Simulation summary

Calculations on FeNiP [P-62m] with r2SCAN meta-GGA yield a heat of formation of -0.42 eV/atom. Calculations on BiZrO4 [P-1] with r2SCAN meta-GGA yield a heat of formation of -2.38 eV/atom. With r2SCAN+U, we obtain for In3VO6 [Ia-3] a heat of formation of -2.05 eV/atom. Calculations on Sc2V2O7 [C2/m] with r2SCAN+U yield a heat of formation of -3.13 eV/atom. With r2SCAN meta-GGA, we obtain for BaGdZn2Ge2 [P-3m1] a heat of formation of -0.65 eV/atom. With r2SCAN meta-GGA, we obtain for Cr4Al [R-3m] a heat of formation of -0.11 eV/atom. With r2SCAN meta-GGA, we obtain for tetragonal V5Si3 a heat of formation of -0.62 eV/atom. When V5Si3 (I4/mcm) is measured, the formation enthalpy is -395 kJ/mol, or -0.512 eV/atom. With r2SCAN meta-GGA, we obtain for Ni4SnSb12 [Im-3] a heat of formation of -0.06 eV/atom. Calculations on orthoferrite TbFeO3 with r2SCAN+U yield a heat of formation of -2.89 eV/atom. Experimentally, it has a formation enthalpy of -1384 kJ/mol (compiled experimental thermochemistry). With r2SCAN+rVV10, we obtain for KLi2Sb [Fm-3m] a heat of formation of -0.63 eV/atom. Calculations on Li2BeGeS4 [I-42m] with r2SCAN meta-GGA yield a heat of formation of -1.05 eV/atom. Calculations on Ni2Ge3O8 [P21/c] with r2SCAN+U yield a heat of formation of -1.61 eV/atom. With r2SCAN+rVV10, we obtain for TiP-type HfAs a heat of formation of -1.19 eV/atom. With r2SCAN+U, we obtain for SrCo4O8 [C2/m] a heat of formation of -1.45 eV/atom. Calculations on Nd2MgZnAs2O2 [P-4m2] with r2SCAN+rVV10 yield a heat of formation of -2.12 eV/atom. With r2SCAN meta-GGA, we obtain for La2MgTiO6 [P21/c] (no spin) a heat of formation of -3.57 eV/atom.